We ran r2SCAN meta-GGA on orthorhombic silver copper gallium sulfide (AgCu2GaS4) (space group Pmn21, #31) (uniaxial strain ∥ [001]: -3%) and found that its volume per atom is 19 Å3/atom.
When trigonal lanthanum yttrium scandium selenide (La2Y3ScSe9) (space group P3m1, #156) is calculated with HSE06 hybrid DFT, the volume per atom is 27 Å3/atom.
When orthorhombic strontium cobalt nickel phosphide (SrCoNiP2) (space group F222, #22) (I-4m2 ordered phase) is calculated with MACE-MPA-0 (machine-learned potential), the volume per atom is 17 Å3/atom.
We ran rVV10 on rhombohedral COSe (space group R3m, #160) and found that its volume per atom is 22 Å3/atom.
We ran rVV10 on rhombohedral lanthanum tin bromide (La2SnBr2) (space group R-3m, #166) and found that its volume per atom is 36 Å3/atom.
We ran rev-vdW-DF2 on PdSe6Br2 (space group P-1) and found that its volume per atom is 26 Å3/atom.
When GeSb (space group Pmna) is calculated with r2SCAN meta-GGA, the volume per atom is 24 Å3/atom.
We ran r2SCAN meta-GGA on Hf3B2 (space group P4/mbm) and found that its volume per atom is 15 Å3/atom.
We ran r2SCAN meta-GGA on rhombohedral sodium calcium beryllium fluoride (Na2CaBe2F8) (space group R-3m, #166) and found that its volume per atom is 11 Å3/atom.
When tetragonal Fe-Co-Pt-Ni compound Fe2CoPtNi2 (space group P4mm, #99) is calculated with r2SCAN meta-GGA, the volume per atom is 12 Å3/atom.
We ran optPBE-vdW on tetragonal Pt-In-Al compound Pt4In3Al (space group I4/mmm, #139) and found that its volume per atom is 18 Å3/atom.
We ran GGA-PBEsol on trigonal magnesium mercury sulfide (MgHg4S5) (space group P3m1, #156) (uniaxial strain ∥ [1-100]: -2%) and found that its volume per atom is 25 Å3/atom.
When L12 TiIr3 (space group Pm-3m) (at 6 GPa) is calculated with PET-OMat-S (machine-learned potential), the volume per atom is 14 Å3/atom. In the lab, TiIr3 (Pm-3m) at ambient pressure shows a volume of 14.21 Å³/atom (diffraction).
We ran GFN1-xTB (tight binding) on rhombohedral Pb3ZnSe2Te2 (space group R-3m, #166) and found that its volume per atom is 27 Å3/atom.
We ran PET-OMat-S (machine-learned potential) on full-Heusler ZrCo2Ga (space group Fm-3m) (-1% biaxial strain in the (001) plane) and found that its volume per atom is 14 Å3/atom.
When Zn2As2O7 (space group P-1) is calculated with r2SCAN meta-GGA, the volume per atom is 12 Å3/atom. Measurements on Zn2As2O7 (C2/c) find a volume of 12.13 Å³/atom (240 K, diffraction).
When In4N2PAs (space group Pmm2) (at 1.5 GPa) is calculated with PET-OMAD-S (machine-learned potential), the volume per atom is 20 Å3/atom.
We ran PET-OMat-S (machine-learned potential) on monoclinic CaSiP2O8 (space group C2/c, #15) (uniaxial strain ∥ [001]: -2.4%) and found that its volume per atom is 11 Å3/atom.
When tetragonal HfZrTi2Fe2Ru2 (space group P-4m2, #115) is calculated with SevenNet-l3i5 (machine-learned potential), the volume per atom is 15 Å3/atom.
When In5Ga3As8 (space group Pmm2) (Pmm2 order with 38% unlike pairs) is calculated with r2SCAN meta-GGA, the volume per atom is 26 Å3/atom.
We ran rSCAN on L12 FePd3 (space group Pm-3m) (no spin) and found that its volume per atom is 14 Å3/atom.
We ran GGA-PBEsol on orthorhombic Ag-Ga-Sn compound AgGa6Sn (space group Amm2, #38) and found that its volume per atom is 19 Å3/atom.
When Be2Cd3SSe4 (space group I-4m2) is calculated with r2SCAN meta-GGA, the volume per atom is 23 Å3/atom.
We ran r2SCAN meta-GGA on DyPo (space group R-3m) and found that its volume per atom is 34 Å3/atom. When DyPo (Fm-3m) is measured, the volume is 29.99 Å³/atom (diffraction).